crystal & space group & system & experimental value & theory & result \\
\hline
Co2NiPdGeSi3 & Pm & 2 + 2 superlattice & - & DFT-LDA & average volume per atom 12.3 A^3/atom \\
HfTiNb$_{2}$N$_{4}$ & P2/m & - & - & r2SCAN meta-GGA & a-axis lattice constant 5.365 angstrom; unit-cell edge length b 3.096 angstrom; c 5.432 angstrom; mass per unit volume 9.124 g/cc; avg. NN distance r$_{NN}$ 2.172 angstrom; conventional-cell β 109.2 degrees \\
stannic sulfide & - & isolated sheet & - & DFT (PBE) & ionization potential 6.76 eV \\
Cs$_{2}$CdPbBr$_{6}$ & P4/mmm & 1 + 1 superlattice & - & r2SCAN meta-GGA & mass per unit volume 4.634 g/cc; avg. NN distance r$_{NN}$ 3.039 angstrom; a-axis lattice constant 5.801 angstrom; c 11.34 angstrom; average distance d$_{avg}$ from Pb to the 6 nearest atoms 2.932 angstrom; average distance d$_{avg}$ from Cd to the 6 nearest atoms 2.825 angstrom \\
monoclinic AlGa₂InSb₄ & Pm & superlattice, 1/1 stacking & - & DFT (PBEsol) & mass per unit volume 5.289 g/cc; avg. NN distance r$_{NN}$ 2.670 angstrom; a-axis lattice constant 7.233 angstrom; unit-cell edge length b 4.388 angstrom; c 7.600 angstrom; conventional-cell β 90.02 degrees \\
paraelectric antimony sulphoiodide & Pnma & - & band gap 1.9 eV (powder, room-temperature diffuse reflectance) & vdW-DF-cx & calculated bandgap energy 1.39 eV \\
TiNbCo$_{2}$Pt$_{2}$Al$_{2}$ & Pmmm & 1 + 1 superlattice & - & r2SCAN meta-GGA & average volume per atom 14.0 A^3/atom \\
PbGeSn$_{2}$S$_{2}$Se$_{2}$ & P4/mmm & 1 + 1 superlattice & - & PET-OMat-S (machine-learned potential) & c$_{44}$ 13.40 GPa; Poisson's ratio from the Hill-averaged bulk and shear moduli 0.295; polycrystalline longitudinal sound velocity 3.808 km/s; speed of sound (shear waves, polycrystal) 2.053 km/s; θ$_{D}$^el 230.7 K \\